With r²SCAN, we obtain for U4Ir4TlIn [P4/m] (+0.75% biaxial strain in the (001) plane) (remark: doubtful) a cell volume per atom of 21 Å³ per atom. With GGA-PBEsol, we obtain for LaYIr2Zn [Pmmn] (at 3 GPa) a cell volume per atom of 20 Å³ per atom. In the lab, NaNbO3 (Pbcm) shows a volume of 11.92 Å³/atom (diffraction). Calculations on NaNbO3 [P4mm] with SCAN+rVV10 yield a cell volume per atom of 12 Å³ per atom. Calculations on CdZr3O [Cmcm] with GGA-PBEsol yield a cell volume per atom of 18 Å³ per atom. With PET-OMAD-S (machine-learned potential), we obtain for ZrIr2Au [P4/mmm] (-2% uniaxial strain along [001]) a cell volume per atom of 16 Å³ per atom. Calculations on Pd2Pt4Ge3 [Amm2] (-1% uniaxial strain along [010]) with PET-OMat-S (machine-learned potential) yield a cell volume per atom of 16 Å³ per atom. Measurements on BiNbO4 (P-1) find a volume of 13.55 Å³/atom (diffraction). Calculations on BiNbO4 [C2/c] with SevenNet-l3i5 (machine-learned potential) yield a cell volume per atom of 14 Å³ per atom. With MACE-MPA-0 (machine-learned potential), we obtain for CrV2CN2 [Fmmm] (+1% biaxial strain in the (001) plane) a cell volume per atom of 9 Å³ per atom. With r²SCAN, we obtain for Al5Sb3Se3 [Pmm2] (+0.8% uniaxial strain along [010]) a cell volume per atom of 29 Å³ per atom. With GGA-PBEsol, we obtain for CoAu2SnIn [P3m1] (spins ferromagnetic) a cell volume per atom of 19 Å³ per atom. With r²SCAN, we obtain for TiIr3Ga2 [P4/mmm] (at 5 GPa) a cell volume per atom of 14 Å³ per atom. With GGA-PBEsol, we obtain for CoNi5S8 [F-43m] (+2.4% uniaxial strain along [110]) a cell volume per atom of 14 Å³ per atom. Calculations on WMo2 [P-1] (at 10 GPa) with EAM (force field) yield a cell volume per atom of 15 Å³ per atom. Calculations on V2MoSn [Ama2] with r²SCAN yield a cell volume per atom of 16 Å³ per atom. Calculations on Ba2Mo2PO5 [P4/mmm] with r²SCAN yield a cell volume per atom of 15 Å³ per atom. Calculations on Sr2SnI6 [R-3m] (at 1 GPa) with rev-vdW-DF2 yield a cell volume per atom of 41 Å³ per atom.